Calculated properties

crystal, space group, case, experiment, method, remark, result
Al1 Sn3 Y12, P4/mmm, -, -, hybrid DFT (HSE06), -, calculated band gap 0.00 eV
O9 Sr3 Ta2 Zr1, P-3m1, -, -, DFT (r2SCAN), -, calculated band gap 0.00 eV
Zr2IrCo3Si4, P-4m2, -, -, PET-OMat-S (machine-learned potential), -, formation energy -0.83 eV per atom
hexagonal Ce2O3, -, -, -, DFT (r2SCAN), -, spin polarisation near the Fermi level 99.96 %; largest spin moment on one atom 0.929 μB
Au5 Cr1, C2/m, "+2% strain along [001], no Poisson relaxation", -, DFT-PBEsol, doubtful, energy relative to the unstrained cell 4.148 meV/atom
TiC, P-6m2, on the lattice of MoC, -, PET-OMat-S (machine-learned potential), -, elastic constant C11 385.1 GPa; elastic constant C12 174.7 GPa; elastic constant C13 131.5 GPa; elastic constant C33 506.3 GPa; elastic constant C44 -17.67 GPa
F3 La1, P6_3/mmc, -, F3 La1 (P-3c1): refractive index 1.613 (at 435 nm), hybrid DFT (HSE06), -, onset of strong absorption (10 per μm) 9.992 eV; reflectance at 589 nm 5.536 %; refractive index at 589 nm 1.615; extinction coefficient at 589 nm 0.000; refractive index at 193 nm 1.713; extinction coefficient at 193 nm 0.000
Co1 Ir3, Pm-3m, -, -, PBEsol+DMFT, -, calculated band gap 0.00 eV
B2 RuAl, Pm-3m, (110) plane strained biaxially by +0.8%, unstrained RuAl (Pm-3m): volume 13.39 Å³/atom (diffraction), HISS+SOC, -, volume 13.1 Å³ per atom
wurtzite BP, -, "+2.25% shear, axes [1-100] and [11-20]", "unstrained BP (zincblende, F-43m): electron mass 0.67 m_e (300 K)", rSCAN, -, mean electron effective mass 0.31 electron masses
Cd1 Ge1 Se4 Zn1, I-4, (001) plane strained biaxially by -4.5%, -, DFT (LDA), -, "energy relative to the unstrained cell 29.35 meV/atom; mean in-plane stress, positive in tension -4.526 GPa"
WCo3, R-3m, -, WCo3 (P63/mmc): volume 11.69 Å³/atom (diffraction), DFT (r2SCAN), -, volume 11.4 Å³ per atom
CsOsF6, R-3m, +0.5% uniaxial strain along [1-100], -, DFT-PBEsol, -, volume 18.5 Å³ per atom
Cu3Ga, Fm-3m, -, -, MACE-MPA-0 (machine-learned potential), -, elastic constant C11 117.9 GPa; elastic constant C12 126.6 GPa; elastic constant C44 83.84 GPa
NaLi2AcP2, P-3m1, -0.8% uniaxial strain along [0001], -, DFT (r2SCAN), -, volume 20.1 Å³ per atom
C5H4N2O3S2, P-1, (001) plane strained biaxially by -3.6%, "C5H4N2O3S2 (P-1): a = 5.833, b = 7.459, c = 9.197 Å (293 K, X-ray diffraction, on the paper's own axes)", r2SCAN+D3(BJ), -, lattice constant a 5.566 Å; lattice constant b 7.085 Å; lattice constant c 9.357 Å; density 2.006 g/cm³; mean distance to the nearest neighbour 1.232 Å; shortest distance from S to its first shell of neighbours 1.735 Å